Crystal	Space group	Case	Theory	Remark	Theoretical lowest direct band-gap energy E_dir [eV]	measured
α-gallium orthophosphate	P3₁21	-	GGA-PBEsol	-	4.682	band gap = 7.1 eV
W₂Mo₂S₃Se₅	P3m1	-	GFN1-xTB (tight binding)	-	1.016	-
SnSe (tin(II) selenide)	-	nanosheet	RPBE	-	1.290	-
rock-salt PbTe	Fm-3m	-	PBE0@PBE	-	1.509	smallest direct gap = 0.32 eV (rocksalt, 300 K)
AlBN2	Pmc21	+3% uniaxial strain along [100]	GGA-PBEsol	-	4.301	-
Pb₂SnSe₃	P-3m1	pressure: 1 GPa	HSE06	-	0.457	Pb2SnSe3 (alloy, Fm-3m): band gap = 0.1 eV (film, doped, 2 K, infrared Landau-level magneto-spectroscopy)
ordered GaSe₀.₅S₀.₅	-	nanosheet	HSE06@PBE	-	2.975	-
ordered WSe₁.₅Te₀.₅	P3m1	-1% uniaxial deformation along [11-20]	GLLB-SC	-	1.543	-
YSc3AlN5	Cm	-	GGA-PBE	-	0.894	-
Ba₂ZrTiO₆	Pmm2	initial symmetry Pmm2	r²SCAN	-	3.139	-
WS2	-	sheet	GGA-PBEsol	-	1.942	-
ordered Sn₀.₅Si₀.₅C	P-4m2	-	PBE0	-	3.562	-
AlB3N4	Pmm2	-	B3LYP	-	4.831	-
LaCl₃ (lanthanum(III) chloride)	Fm-3m	-	r²SCAN	-	2.939	LaCl3 (P63/m): band gap = 7.0 eV
YLuO₃	P3m1	-	HSE06@PBE	-	5.800	-
NbCl5	P21/c	-	HSE06	-	3.319	NbCl5 (C2/m): band gap = 2.7 eV
ordered Ge₀.₅Si₂.₅N₄	Pm	-	PBE0@PBE	-	6.373	-
GaAl₃B₂As₆	Cm	(001) biaxial strain, ε = -1.5%	HSEsol	-	1.025	-
YInGaN3	C2/m	-	GGA-PBE	-	0.920	-
corundum-type gallia	-	(0001) biaxial strain, ε = +1.5%	GGA-PBEsol	-	2.665	unstrained Ga2O3 (α (corundum), R-3c): smallest direct gap = 5.3 eV
NbCoSn	F-43m	(001) biaxial strain, ε = +1.5%	r²SCAN	-	1.478	-
ordered Ge₀.₆₂₅Si₀.₃₇₅	P3m1	-0.8% uniaxial deformation along [1-100]	PBE0	doubtful: the step to a band edge, which was taken from another method's bands, may not hold here	1.713	-
WSSe	-	nanosheet	GGA-PBEsol	-	1.832	-
Nb₂O₅ (niobia)	I4/mmm	-	HSE06@PBE	-	2.908	Nb2O5 (orthorhombic, Pbam): band gap = 3.5 eV
Mg₂CdZnO₄	Pm	-	r²SCAN	-	1.729	-
LaLuTa₂O₈	C2	(001) biaxial strain, ε = +2%	HSE06@PBE	-	6.022	-
ScInO₃	R3c	-4.5% (0001) biaxial strain, out-of-plane dimension fixed	PBE0	-	5.552	-
PbAs₂S₄	Pnma	-0.75% uniaxial deformation along [001]	HSE06@PBE	-	1.553	-
LuBiAl₂O₆	Fm-3m	pressure: 9 GPa	GGA-PBE	-	2.333	-
hexagonal Li3Sb	P63/mmc	-	GGA-PBE	-	1.897	Li3Sb (Fm-3m): smallest direct gap = 3.1 eV (film, optical)
TiSiO₄ (titanium orthosilicate)	F-43m	-	TASK	-	5.219	-
Tl₃SbTe₃	R3m	[1-100], [0001] shear strain component = +3%	PW91	-	0.654	-